DFT results

Calculations on cubic lead iron niobium oxide (Pb2FeNbO6) in Fm-3m ([110] axis strained uniaxially by +0.8%) with HSE06 hybrid DFT (remark: not the ground state) yield a calculated band gap of 2.51 eV. In the lab, unstrained PbFe0.5Nb0.5O3 (perovskite, Cm) shows a band gap of 2.55 eV (powder, UV-Vis spectroscopy).

Calculations on C3H6N8 in P-1 (+2% biaxial strain in the (001) plane) with rVV10 yield a volume of 8.7 Å³/atom. As measured, unstrained C3H6N8 (P-1) has a volume of 8.57 Å³/atom (150 K, diffraction).

With DFT (PBEsol), we obtain for hexagonal yttrium rhodium germanide (YRh6Ge4) in P-6m2 a density of states within about 0.4 eV of the Fermi level of 0.427 states/eV per atom.

Calculations on Mg7Sn in P-6m2 with LAK (remark: doubtful) yield a density of states within about 0.2 eV of the Fermi level of 0.431 states/eV per atom.

Calculations on trigonal intermetallic Co2AgCu2In in P3m1 with MS-B86bl yield a density of states within about 0.2 eV of the Fermi level of 0.763 states/eV per atom, a spin polarisation near the Fermi level of -56.02 % and a largest spin moment on one atom of 1.581 μB.

Calculations on matlockite-type BiOBr with rev-vdW-DF2 yield an onset of strong absorption (10 per μm) of 3.171 eV, a reflectance at 589 nm of 24.50 %, a refractive index at 589 nm of 2.960, an extinction coefficient at 589 nm of 0.000, a refractive index at 193 nm of 1.286 and an extinction coefficient at 193 nm of 2.099. In experiments on BiOBr (layered BiOBr, P4/nmm), the refractive index is 2.2 (nanostructure, at 1550 nm, in the basal plane, spectral ellipsometry).

Calculations on CSe2 in P42/mnm (started as P42/mnm) with r2SCAN meta-GGA yield a calculated band gap of 2.37 eV.

With DFT-LDA, we obtain for Y2Pt4ZnGa3 in P-4m2 (-2.4% uniaxial strain along [110]) a calculated band gap of 0.00 eV.

With HSE06 hybrid DFT, we obtain for monoclinic Sr2UP2O10 in C2/m an energy of formation of -3.01 eV/atom.

Calculations on IrPtNi2Al4 in I4mm with DFT (PBEsol) yield an energy of formation of -0.79 eV/atom.

Calculations on orthorhombic Al2SiO5 in Pnnm (sheared by +1.8% between the [100] and [001] axes) with PET-MAD-S 1.6 (machine-learned potential) yield an energy relative to the unstrained cell of 0.875 meV/atom and a shear stress of 1.437 GPa.

With DFT (PBEsol), we obtain for BaSr3S4 in P4/mmm a volume of 28.0 Å³/atom.

Calculations on rhombohedral scandium sulfide (Sc3S2) in R-3m with DFT (PBEsol) yield a volume of 18.9 Å³/atom.

With r2SCAN+SOC, we obtain for trigonal intermetallic Ta3Cr2Mo4 in P-3m1 ([1-100] axis strained uniaxially by +0.75%) a density of states within about 0.2 eV of the Fermi level of 0.560 states/eV per atom.

With r2SCAN meta-GGA, we obtain for Ni2CoSn in F-43m a net moment of 0.56 μB/atom.

Calculations on cubic zinc niobium fluoride (ZnNbF6) in Fm-3m with DFT (PBEsol) yield a shear modulus (Hill average) of 30.58 GPa, a Young's modulus (Hill average) of 82.52 GPa, an elastic constant C11 of 193.6 GPa, an elastic constant C12 of 40.25 GPa, an elastic constant C44 of 14.67 GPa and a Poisson's ratio (Hill average) of 0.349.